Computed values

Calculations on Al6 Ta1 V1 in No. 65 (+1% biaxial strain in the (010) plane) with DFT (r2SCAN) yield a longest distance from V to its first shell of neighbours of 2.846 Å and a strain normal to the (010) plane of -0.265 %.
Calculations on Ag1 In1 Pd2 Sc4 in No. 166 with PET-OMat-S (machine-learned potential) yield an elastic constant C44 of 22.42 GPa, a Poisson's ratio (Hill average) of 0.370, a longitudinal speed of sound in a polycrystal of 4.344 km/s, a transverse speed of sound in a polycrystal of 1.971 km/s and an elastic Debye temperature of 244.5 K.
Calculations on C26H12Te8 in No. 2 with mBEEF (remark: doubtful: it includes the strain energy of another functional's geometry) yield a formation energy of 0.26 eV/atom.
With DFT-PBEsol, we obtain for Mo5 Nb2 W5 in No. 13 a density of states within about 0.4 eV of the Fermi level of 0.494 states/eV per atom.
Calculations on Co2 Fe5 Ni1 in No. 160 (+2.4% biaxial strain in the (0001) plane) with hybrid DFT (HSE06) yield a calculated band gap of 0.00 eV.
With rMS-RPBEl, we obtain for Al1 As2 Ga1 In2 P2 in No. 1 (remark: doubtful: it includes the strain energy of another functional's geometry) an energy relative to the P2 order of 5.533 meV/atom.
Calculations on Hf3TiPt6 in Amm2 with PET-OMat-S (machine-learned potential) yield a formation energy of -1.08 eV/atom.
Calculations on Au1 Br2 I3 Rb2 in No. 2 with hybrid DFT (HSE06) yield a formation energy of -1.01 eV/atom.
In the lab, AuCu3 (Pm-3m) shows a bulk modulus of 152 GPa. Calculations on L12 AuCu3 in No. 221 with EAM (force field) yield a bulk modulus of 105 GPa.
Calculations on ScIn2Ga2N5 in Imm2 with DFT (r2SCAN) (remark: without LO-TO splitting) yield a highest zone-center phonon of 679 cm-1.
With DFT-PBEsol, we obtain for Cd6 S7 Se1 Sn2 in No. 156 (remark: doubtful) a hole mass (harmonic mean over directions) of 0.400 m_e.
With TASK, we obtain for Be1 Cd7 S6 Se2 in No. 156 (+2% biaxial strain in the (11-20) plane) a calculated smallest direct gap of 1.873 eV.
In the lab, TiO2 (Pbca) shows a band gap of 3.23 eV (brookite). With GFN1-xTB (tight binding), we obtain for brookite (titanium dioxide) a calculated band gap of 2.06 eV.
With GW (G0W0@r²SCAN), we obtain for LaScAl2O6 in P-3m1 (+1.5% uniaxial strain along [11-20], other dimensions held) a calculated band gap of 5.31 eV.
With r²SCAN+D3(BJ), we obtain for C4H10Br2CuN10 in No. 2 (at 4 GPa) (remark: doubtful: two programs disagree under rVV10) a calculated band gap of 1.25 eV.
With DFT (r2SCAN), we obtain for Hf1 N3 Ti1 Zr1 in No. 11 a formation energy of -1.96 eV/atom.
With DFT (r2SCAN), we obtain for ZrVMoN3 in I4mm (remark: doubtful: a missing or small moment may come from starting with too little spin, or none) a density of states within about 0.2 eV of the Fermi level of 0.419 states/eV per atom.
Calculations on Cu4 Nb1 Pt1 in No. 216 with DFT (r2SCAN) yield a volume of 12.9 Å³/atom.
Calculations on Sr2LiAgP2 in Pmm2 with hybrid DFT (HSE06) yield a volume of 23.1 Å³/atom.
With MACE-MPA-0 (machine-learned potential), we obtain for Au4 Ti1 in No. 62 (-0.75% biaxial strain in the (001) plane) a volume of 17.3 Å³/atom.
Calculations on C10H16N2Se2 in P-1 (at 1 GPa) with DFT (LDA) yield a calculated smallest direct gap of 2.497 eV.
Calculations on Rb3RhH6 in Fm-3m (at 1.5 GPa) with hybrid DFT (HSE06) yield a calculated smallest direct gap of 4.728 eV.
Calculations on Sr3PtIn3Sn2 in P-62m (+1% uniaxial strain along [0001]) with DFT (r2SCAN) yield a lattice constant a of 7.798 Å, a lattice constant c of 4.777 Å, a density of 6.864 g/cm³, a mean distance to the nearest neighbour of 3.062 Å, a shortest distance from Pt to its first shell of neighbours of 2.984 Å and a longest distance from Pt to its first shell of neighbours of 3.149 Å.
Experimentally, GeSe (orthorhombic) has a band gap of 1.2 eV (approximate value). Calculations on germanium selenide (GeSe) in No. 186 with HSEsol yield a calculated band gap of 1.10 eV.
Calculations on Mg3Sn2S2Te3 in R3m with DFT (r2SCAN) yield a volume of 25.4 Å³/atom.
With CHGNet 0.3.0 (machine-learned potential), we obtain for lead manganese tungstate (Pb2MnWO6) in No. 14 (remark: not the ground state) a bulk modulus of 105 GPa.
Calculations on HfZr2S3Se3 in R3 (-1% uniaxial strain along [11-20]) with PET-MAD-S 1.6+D3(BJ) (machine-learned potential) yield a volume of 23.7 Å³/atom.
With PBEsol+DMFT, we obtain for Cr2 S6 Ti1 in No. 12 (-1.5% uniaxial strain along [010]) a largest lasting moment of a d shell in the paramagnet of 2.492 μB and a largest instantaneous moment of a d shell of 2.907 μB.
Calculations on InGa4P3Sb2 in Imm2 (+0.8% uniaxial strain along [001]) with N12 yield a volume of 24.1 Å³/atom.
With DFT (r2SCAN), we obtain for C2 Ge1 Si2 Sn1 in No. 119 a formation energy of 0.42 eV/atom.
With DFT (r2SCAN), we obtain for Er3 Ga1 O1 in No. 221 a density of states within about 0.2 eV of the Fermi level of 1.360 states/eV per atom, a spin polarisation near the Fermi level of -72.58 % and a largest spin moment on one atom of 2.625 μB.
With DFT (r2SCAN), we obtain for Ga2 Lu9 Zn1 in No. 65 a volume of 25.2 Å³/atom.